Computed values

According to SevenNet-l3i5 (machine-learned potential), CaBa<sub>2</sub>Te<sub>3</sub> (P-3m1, no. 164) has a formation enthalpy of -1.76 eV/atom.
At the GGA-PBEsol level, GaAuCaSr (R3m, no. 160) shows a B<sub>0</sub> of 26 GPa.
According to r²SCAN, PdCs<sub>2</sub>Se<sub>2</sub> (Immm, no. 71) has a formation enthalpy of -1.06 eV/atom.
According to HSE06, IrNiSi2 (Pmm2) (remark: without LO-TO splitting) has a highest phonon wavenumber at q = 0 (without LO–TO splitting) of 409 cm^-1.
According to evGW@r2SCAN, AlBN<sub>2</sub> (Pc, no. 7) has a theoretical lowest direct band-gap energy E<sub>dir</sub> of 5.173 eV.
According to r²SCAN, Mg3Zn2O5 (R-3m) (-0.8% biaxial strain in the (0001) plane) has a volume per atom of 9.3 Å³/atom.
According to BEEF-vdW, HfTaIn4 (P4/mmm) has a mean density of states in a window of roughly ±0.4 eV centred on E<sub>F</sub> of 0.531 states/eV per atom and a highest phonon frequency at q = 0 for the cell used in the calculation of 163.6 cm^-1.
At the r²SCAN level, AuBa<sub>4</sub>LiC<sub>2</sub>O<sub>10</sub> (I-42m, no. 121) shows a formation enthalpy of -2.29 eV/atom.
At the N12 level, GaIn<sub>4</sub>As<sub>3</sub>Sb<sub>2</sub> (R3m, no. 160) (P = 6 GPa) shows a volume per atom of 26.9 Å³/atom.
According to WC, Hf2SnSb3 (P-4m2) (+1.5% biaxial strain in the (100) plane) has a mean density of states in a window of roughly ±0.2 eV centred on E<sub>F</sub> of 0.377 states/eV per atom.
At the HSE06 level, PdInAu<sub>2</sub>Sb<sub>2</sub> (R3m, no. 160) shows a theoretical bandgap energy of 0.00 eV.
Experimentally, unstrained ZrNi2Si2 (I4/mmm) has a volume of 13.61 Å³/atom (diffraction). At the r2SCAN+SOC level, ZrNi2Si2 (I4/mmm) (-1.2% biaxial strain in the (001) plane) shows a volume per atom of 13.4 Å³/atom.
According to r²SCAN, DyAg3Ga2 (P6/mmm) (remark: doubtful) has a formation enthalpy of -0.22 eV/atom.
According to GGA-PBEsol, InScCs<sub>2</sub>I<sub>4</sub>Br<sub>2</sub> (P-1, no. 2) has a theoretical bandgap energy of 1.80 eV.
At the HSE06 level, Ir4NbV3 (I4/mmm) shows a formation enthalpy of -0.58 eV/atom.
According to DD-r2SCANH, Al<sub>2</sub>CuAsS<sub>2</sub> (I-4m2, no. 119) (constrained to the CuAl<sub>2</sub>AsSe<sub>2</sub> lattice) has a theoretical bandgap energy of 2.04 eV.
At the r²SCAN level, MgSr<sub>2</sub>O<sub>2</sub>ClBr (I4mm, no. 107) shows a static ε<sub>r</sub> of 9.3.
At the r²SCAN level, Ta<sub>2</sub>ZnSe<sub>6</sub> (P4<sub>2</sub>/mnm, no. 136) shows a mass per unit volume of 7.063 g/cm³, a mean nearest-neighbor separation of 2.542 angstrom, a cell parameter a of 6.174 angstrom, a c of 11.12 angstrom and a mean Se-site bond distance (CN = 3) of 2.573 angstrom.
At the r²SCAN level, PdSr (Cmcm, no. 63) shows a mean density of states in a window of roughly ±0.2 eV centred on E<sub>F</sub> of 0.247 states/eV per atom, a mean Fermi speed of 3.214 10⁵ m/s, a free-carrier plasma energy averaged over all directions of 1.891 eV and a bulk resistivity × MFP, directional mean of 64.45 10⁻¹⁶ Ω m².
According to SevenNet-l3i5 (machine-learned potential), Mn3Ge4S3Se4 (R3m) (remark: not the ground state) has a volume per atom of 20.6 Å³/atom.
According to HSE12+SOC, TaLuS<sub>4</sub> (C2/c, no. 15) (+1.5% strain along [001], no Poisson relaxation) has a softest optical mode frequency at q = 0 (negative if unstable) of 68.72 cm^-1.
According to HSE06, Ni<sub>3</sub>Ba<sub>2</sub>S<sub>5</sub> (Cmmm, no. 65) has a mean density of states in a window of roughly ±0.2 eV centred on E<sub>F</sub> of 0.167 states/eV per atom, a spin polarisation of the electronic states near the Fermi level of -49.26 % and a max. atomic spin moment m<sub>s</sub> of 1.321 Bohr magnetons.
According to GGA-PBEsol, BiSr<sub>2</sub>Cl (R-3m, no. 166) has a B<sub>0</sub> of 23 GPa.
According to r²SCAN, TaNb5S6 (P-31m) has a softest optical mode frequency at q = 0 (negative if unstable) of 89.78 cm^-1.